DFT results

- Fe4Ge, thin film exposing the (110) face, ~9 Å thick, outermost Fe replaced by Os: HSEsol electronic DOS in a window of about ±0.2 eV centered on the Fermi energy 0.348 states/eV per atom, near-E_F spin polarization -7.48 %, largest local spin magnetic moment μ_spin 3.203 μB
- FeNaCs2Br6 (space group I4/mmm, #139), Ra_Cs center, 1 in every 6 substituted: r2SCAN meta-GGA (remark: not the ground state) substitutional energy -2.38 eV
- (10-10) Pd3MnMg2 surface (space group P-3m1, #164), film 3.8 angstroms in thickness: DFT (PBEsol) (remark: not the ground state) total magnetic moment per atom 0.78 μB per atom
- ordered YPt2Ge0.5Si1.5 (space group P-4m2, #115), V_Si^0 center (4-fold site), 30 atoms per supercell, pure elements as reference: SCAN+rVV10 (remark: doubtful: it includes the strain energy of another functional's geometry) defect formation energy 1.53 eV
- ordered In0.625Ga0.375Se0.625S0.375 (space group Cm, #8), Cd_In center (site 3 of 5), doped with 10% cadmium: DFT-LDA theoretical electronic gap between occupied and empty levels 0.000 eV
- ZnIr3 (space group I4/mmm, #139), Ga_Zn center, 1 in every 8 substituted: r2SCAN+SOC electronic DOS in a window of about ±0.4 eV centered on the Fermi energy 0.581 states/eV per atom
- AgCa2, thin film exposing the (10-10) face, ~7 Å thick, outermost Ca replaced by Sr: HSE06 hybrid DFT work function 2.48 eV
- ordered Ga0.5Al0.5As (space group P-3m1, #164), Zn_Ga center, 1 in every 9 substituted: optPBE-vdW (remark: doubtful: it includes the strain energy of another functional's geometry) substitutional energy 0.11 eV
- Lu2Zr2O7 (space group C2/m), (110) surface, 16.3 Å film: HISS CBM depth below vacuum 2.43 eV
- RhPdAs, (10-10) film, about 11 Å thick (on the ordered crystal's own axes), with Pt for the outermost Pd: PBEsol+DMFT maximum long-time d-shell magnetic moment in the paramagnetic phase 0.070 μB, maximum equal-time d-shell moment 1.188 μB, quasiparticle mass renormalisation 1.080
- PdHfSi (space group P2_1/m, #11): DFT (PBEsol) electronic DOS in a window of about ±0.4 eV centered on the Fermi energy 0.313 states/eV per atom
- vanadyl molybdate (VMoO5) (space group P4/n, #85), Au_Mo center, 1 in every 4 substituted: DFT (PBEsol) substitutional energy 6.61 eV
- ordered ZrS1.75Se0.25 (space group Cm, #8), atomically thin sheet, 2 ML: DFT-LDA CBM depth below vacuum 5.58 eV
- (10-10) RhAuO2 surface (space group P6_3/mmc, #194), film 10.6 angstroms in thickness: HSE06 hybrid DFT surface energy σ 1.14 J m⁻²
- ScBi2S4Cl (space group C2/m), (010) surface, 5.9 Å film: HISS theoretical direct band gap 2.082 eV
- PtVSe4 (space group C2/m, #12), atomically thin sheet, 1L: rVV10 (remark: doubtful: the cells may differ in a second way, such as a distortion that only some of them made, so their differences needn't come from the stated change) ionization energy 5.01 eV
- antimony oxysulfide (Sb2OS2) (space group Cmc2_1, #36): r2SCAN meta-GGA theoretical direct band gap 0.808 eV
- Nb2ZrK3O9 (space group P-3m1, #164), Sb_Nb center, 1 in every 6 substituted: DFT (PBEsol) substitutional energy 4.59 eV
- rubidium tin trichloride (RbSnCl3) (space group R-3, #148), Sn_Cl^0 center, 30-atom host supercell: r2SCAN+D3(BJ)-ATM net spin magnetisation per cell 1 μB, largest local spin magnetic moment μ_spin 0.316 μB
- InRhRuHf (space group F-43m, #216), V_Hf^0 center, 32-atom host supercell: r2SCAN meta-GGA electronic DOS in a window of about ±0.4 eV centered on the Fermi energy 0.381 states/eV per atom
- sulphur trioxide (SO3) (space group P2_1/c, #14): r2SCAN+rVV10 (remark: doubtful: two programs disagree under rev-vdW-DF2) cell parameter a 6.014 Å, lattice constant c 8.730 Å [expt.: a = 6.2, b = 4.06, c = 9.31 Å (X-ray diffraction, on the paper's own axes)]
- In3AuCo (space group P3m1, #156): HISS electronic DOS in a window of about ±0.4 eV centered on the Fermi energy 0.251 states/eV per atom
- (100) Au6Pd3Mn2 surface (space group C2/m, #12), film 8.6 angstroms in thickness: r2SCAN meta-GGA surface energy σ 1.37 J m⁻²
- VWS4 (space group P-3m1, #164), Cr_V center, 1 in every 6 substituted: r2SCAN+D3(BJ) cell parameter a 3.164 Å, lattice constant c 24.38 Å, average distance from the impurity site to the 6 nearest atoms 2.345 Å, per-atom volume change ΔV/V_0 -0.452 %
- (100) ordered CdSn0.5Si0.5P2 surface (space group I-4, #82), film 5.8 angstroms in thickness: DFT-LDA (remark: doubtful: it includes the strain energy of another functional's geometry) surface energy σ 0.84 J m⁻²
- Sn6CuAu3Pd2 (space group C2/m, #12): PET-OMat-S (machine-learned potential) formation energy per atom -0.28 eV per atom
- Co (space group R-3m): r2SCAN meta-GGA cell parameter a 4.557 Å, lattice constant c 23.98 Å, crystal density 8.847 g cm⁻³, avg. NN distance r_NN 2.321 Å, minimum interatomic distance 2.239 Å [expt.: Co (α, hcp, P63/mmc): density 8.9 g/cm³ (293 K)]
- MoZrGe (space group Pnma, #62): DFT (PBEsol) electronic DOS in a window of about ±0.4 eV centered on the Fermi energy 0.483 states/eV per atom
- Ti4FeZn (space group P4/mmm), (110) surface, 10.4 Å film: DFT (PBEsol) surface energy σ 2.17 J m⁻²
- Sn4Ge2STe5 (space group P3m1, #156), V_Sn^0 center (site 1 of 4), 36 atoms per supercell, pure elements as reference: HSE06 hybrid DFT (remark: doubtful: it includes the strain energy of another functional's geometry) defect formation energy 0.41 eV
- TaYN2 (space group P6_3/mmc, #194), Lu_Y center, 1 in every 8 substituted: DFT (PBEsol) cell parameter a 3.148 Å, lattice constant c 10.97 Å, average distance from the impurity site to the 6 nearest atoms 2.304 Å, per-atom volume change ΔV/V_0 -0.482 %
- MgZrCo2 (space group Fm-3m), (110) surface, 4.3 Å film: PBEsol+DMFT maximum long-time d-shell magnetic moment in the paramagnetic phase 0.318 μB, maximum equal-time d-shell moment 1.411 μB, quasiparticle mass renormalisation 1.498